Simulation summary

In the lab, Ni (Fm-3m) shows a volume of 10.94 Å³/atom (diffraction). At the r2SCAN level, Ni (P6₃/mmc) shows a volume per atom of 10.6 A^3/atom.

At the PBEsol level, Ag2 O6 Sb1 Ta1 (R3̄) shows a volume per atom of 11.9 A^3/atom.

According to PET-OMat-S (machine-learned potential), intermetallic Li₂SrGa₂ (I4/mmm) has a volume per atom of 22.4 A^3/atom.

According to PET-OMAD-S (machine-learned potential), lithium bismuth titanium oxide (LiBiTi₂O₆) (R3) (biaxial ε∥ = +3%, (0001) plane) has a volume per atom of 11.8 A^3/atom.

At the PBEsol level, D023 HfAl₃ (I4/mmm) (biaxial ε∥ = +2%, (110) plane) shows a volume per atom of 17.3 A^3/atom.

At the PBEsol level, chalcopyrite LiInTe2 (I-42d) (+3% biaxial strain in the (001) plane) shows a volume per atom of 33.6 A^3/atom.

At the TPSS level, ordered Sn₀.₅Ge₁.₅Pb (I4̄m2) (+4.5% uniaxial deformation along [100]) shows a volume per atom of 32.5 A^3/atom.

Experiment gives unstrained ZrMo2O8 (C2/c) a volume of 13.00 Å³/atom (diffraction). According to PET-OMat-S (machine-learned potential), ZrMo2O8 (C2/c) (+1.5% biaxial strain in the (010) plane) has a volume per atom of 13.7 A^3/atom.

In experiments on Cu2CdSnSe4 (I-42m), the volume is 24.26 Å³/atom (diffraction). At the PET-OMat-S (machine-learned potential) level, stannite Cu₂CdSnSe₄ (I4̄2m) shows a volume per atom of 25.3 A^3/atom.

At the PBE level, mercury bismuth oxide (HgBiO₂) (P4mm) (at 2 gigapascals) shows a volume per atom of 18.2 A^3/atom.

At the PBEsol level, gallium aluminum arsenide (GaAl₂As₃) (Imm2) (at 3 gigapascals) shows a volume per atom of 22.0 A^3/atom.

Experiment gives unstrained Mn4N (Pm-3m) a volume of 11.57 Å³/atom (diffraction). According to PET-OMat-S (machine-learned potential), manganese nitride (Mn₄N) (Pm3̄m) (biaxial ε∥ = +2.4%, (111) plane) has a volume per atom of 10.8 A^3/atom.